Simulation summary

formula & symmetry & system & observed & theory & remark & result \\
\hline
wurtzite-derived MgGeN2 & - & point defect Zn_Ge, 1/8 substitution & - & PBEsol & - & net magnetic moment of the simulation cell (spin only) 2 μB; max. atomic spin moment m_s 0.319 μB \\
tin hafnium zirconium sulfide (Sn4Hf3ZrS12) & Pm & - & - & CAM-B3LYP & - & calculated band gap E_g 4.57 eV \\
intermetallic VNi5(100) surface & Cmmm & 7.0 Å thick film & - & PBEsol & - & surface energy per unit area 2.82 J m⁻² \\
CsKO2 & C2/c & Sr substituting for K, 1 in 8 & - & LDA & doubtful & net magnetic moment of the simulation cell (spin only) 0.001 μB; max. atomic spin moment m_s 0.000 μB \\
lanthanum rhodium germanide (La8RhGe5) & I-4 & neutral point defect N_i, cell size N_atoms = 28 & - & PBEsol & - & near-Fermi-level density of states (DOS, window half-width ≈ 0.4 eV) 0.606 states/eV per atom \\
K3OBr(100) surface & P4/mbm & 10.9 Å thick film & - & r2SCAN+D4 & - & calculated band gap E_g 0.88 eV \\
Na2HOBr & P21/m & neutral point defect V_Na (4-fold site), cell size N_atoms = 30 & - & r²SCAN & doubtful: the moment doesn't fit the electron count, so bands are partly filled on this k-mesh & net magnetic moment of the simulation cell (spin only) 0.669 μB; max. atomic spin moment m_s 0.120 μB \\
BaSr2Mn2Si4O14 & C2 & neutral point defect V_Si (site 2 of 2), cell size N_atoms = 46 & - & r²SCAN & doubtful & calculated largest spacing between adjacent energy levels near the Fermi level 0.510 eV; calculated energy of the lowest unoccupied state relative to the highest occupied state 0.495 eV \\
barium gold phosphide (BaAu2P4) & Fddd & point defect Pb_P, 1/16 substitution & - & LDA & - & calculated energy of the lowest unoccupied state relative to the highest occupied state 0.000 eV \\
intermetallic AuCuInSn3 & P3m1 & neutral point defect V_In (next to 1 Au, 1 Cu and 6 Sn), 36-atom supercell, referenced to the pure elements & - & r²SCAN & - & formation energy 0.27 eV \\
intermetallic AgCuIn2Bi2(110) surface & F222 & 4.8 Å thick film & - & PBEsol & doubtful & work function 4.11 eV \\
h-Fe3O4 & Cmcm & point defect Si_Fe (site 1 of 2), 1/18 substitution & - & r²SCAN & not the ground state & net magnetic moment of the simulation cell (spin only) 78 μB; max. atomic spin moment m_s 3.927 μB \\
Hf3TaS2Se6 & P2/m & neutral point defect Se_S, 36-atom supercell, referenced to the pure elements & - & HSE06+D3(BJ) & doubtful: it includes the strain energy of another functional's geometry & formation energy 0.47 eV \\
K3Na3Cd3SnPb2S12 & C2 & - & - & HSE06 & doubtful: it includes the strain energy of another functional's geometry & energy of mixing ΔE_mix (reference states: KNaCdSnS4 and KNaCdPbS4, both in space group I-4) 0.212 meV atom⁻¹ \\
intermetallic TaCu2 & P6/mmm & point defect Nb_Ta, 1/12 substitution & - & r²SCAN & - & near-Fermi-level density of states (DOS, window half-width ≈ 0.4 eV) 0.315 states/eV per atom \\
MnNiGe & Pnma & (001) surface, 14.0 Å film & - & HSE06 & doubtful: it includes the strain energy of another functional's geometry & surface energy per unit area 1.55 J m⁻² \\
ramsdellite TiO2 & Pnma & La substituting for Ti, 1 in 8 & undoped TiO2 (phase not stated): band gap = 3.0 eV (bulk) & DD-r2SCANH & - & calculated largest spacing between adjacent energy levels near the Fermi level 3.034 eV; calculated energy of the lowest unoccupied state relative to the highest occupied state 3.034 eV; net magnetic moment of the simulation cell (spin only) 1 μB; max. atomic spin moment m_s 0.586 μB \\
zinc tantalum vanadium oxide (ZnTaVO6) & Cm & - & - & r²SCAN & - & hole conductivity effective mass (directional harmonic mean) 1.595 m_0 \\
ZnTe & F-43m & - & volume = 28.22 Å³/atom (diffraction) & optB88-vdW & - & average volume per atom 30.0 Å³ per atom \\
SbAt3 & R-3 & - & - & optB88-vdW & - & heat of formation -0.46 eV per atom \\
Ga6AlP3As4 & Imm2 & - & - & PBEsol & - & cell parameter a 3.936 Å; b-axis lattice constant 3.936 Å; cell length c 38.95 Å \\
intermetallic CoNi5Zn6(010) surface & Cmmm & 11.6 Å thick film & - & r²SCAN & - & surface energy per unit area 1.78 J m⁻² \\
Tl2HgGeTe4 & I-42m & (100) surface, 12.5 Å film & - & LDA & doubtful: it includes the strain energy of another functional's geometry & surface energy per unit area 0.30 J m⁻² \\
intermetallic TiNbMo(11-20) surface & P3m1 & 11.2 Å thick film & - & r²SCAN & - & near-Fermi-level density of states (DOS, window half-width ≈ 0.2 eV) 1.131 states/eV per atom \\
Mg2YNi & Cmcm & - & - & TM & - & near-Fermi-level density of states (DOS, window half-width ≈ 0.2 eV) 0.618 states/eV per atom \\
Si4C3Ge & Amm2 & point defect P_Ge, 1/4 substitution & - & r²SCAN & - & near-Fermi-level density of states (DOS, window half-width ≈ 0.4 eV) 0.084 states/eV per atom \\
In2Al3P3Sb2 & R3m & point defect Ge_In (next to 1 P and 3 Sb), 1/8 substitution & - & r2SCAN+D3(BJ)-ATM & - & energy of substitution 0.91 eV \\
ordered Fe2Ga0.5Al2.5 & P4/mmm & point defect In_Ga, 1/4 substitution & - & PBEsol & - & cell parameter a 2.877 Å; cell length c 15.28 Å; average distance from the dopant site to its 14 nearest neighbors 2.986 Å; atomic volume change ΔΩ/Ω_0 3.271 % \\
intermetallic YAl & - & (001) film, ~11 Å thick, outermost Al replaced by Si & - & LDA & - & work function 3.27 eV \\
Hf2TiVTa4Ge4 & Amm2 & - & - & r²SCAN & doubtful: the cell and its end members may not have kept one structure & energy of mixing ΔE_mix (reference states: HfTiTa2Ge2 and HfVTa2Ge2, both in space group I4mm) -1.324 meV atom⁻¹ \\
zirconium tantalum aluminum carbide (ZrTa3Al2C2) & P3m1 & neutral point defect Ta_Al (next to 6 Al and 6 Ta), cell size N_atoms = 32 & - & mBEEF & doubtful: the average over energy may be far from the value at the Fermi level itself, and can even change the other way & near-Fermi-level density of states (DOS, window half-width ≈ 0.4 eV) 0.347 states/eV per atom \\
intermetallic Ti2TaMo3 & - & (110) film, thickness ≈ 9 Å & - & PBEsol & - & near-Fermi-level density of states (DOS, window half-width ≈ 0.2 eV) 1.015 states/eV per atom \\